Calculated properties

compound & symmetry & method & result & observed \\
\hline
K2TeO3 (potassium tellurate(IV)) & #147 & HSE & cell volume per atom 20.6 Å³/atom & volume 20.11 Å³/atom (diffraction) \\
Sr2Ga7Ge & P-4m2 & r2SCAN, with independent particles & imaginary refractive index k of the film at 193 nm 2.13; 193 nm refractive index (RI) of the film 0.65 & - \\
VTe2 (vanadium(IV) telluride) & #187 & r2SCAN+rVV10 & formation enthalpy -0.41 eV per atom & - \\
YZr3N4 & Pm-3m & r²SCAN & electrical resistivity due to phonon scattering at 300 K in the direction of highest conductivity, calculated with r²SCAN 16.88 μΩ cm & - \\